First-principles data

## spinel ZnSc₂S₄
revTPSS results
lattice constant a: 10.499 Å
experimental value: a = 10.483 Å (spinel)

## Cs3Cu2I5 (Pnma)
DFT (PBEsol) results
volume: 41.0 Å³/atom
experimental value: volume 42.61 Å³/atom (diffraction)

## zincblende boron antimonide
HSE06 hybrid DFT results
lattice constant a: 5.226 Å

## β-NbPt₃
DFT (PBE) results
volume: 15.9 Å³/atom
experimental value: volume 15.35 Å³/atom (diffraction)

## barium gadolinium niobate double perovskite (No. 87)
B3LYP results
net magnetic moment: 0.70 μB/atom

## Cu₂MnAl Heusler alloy
revTPSS results
spin moment of Mn: 3.37 μB
experimental value: ordered moment 4 μB (Heusler, for Mn)

## orthorhombic RbCuZrS₃ (No. 63), r2SCAN-optimized structure
an optimally tuned hybrid with spin-orbit coupling results
calculated band gap: 1.84 eV
experimental value: band gap 1.44 eV (diffuse reflectance)

## D03-ordered triiron aluminide
MS2 results
spin moment of Fe: 2.24 μB
experimental value: ordered moment 1.46 μB (D03, for Fe, Fe1 site)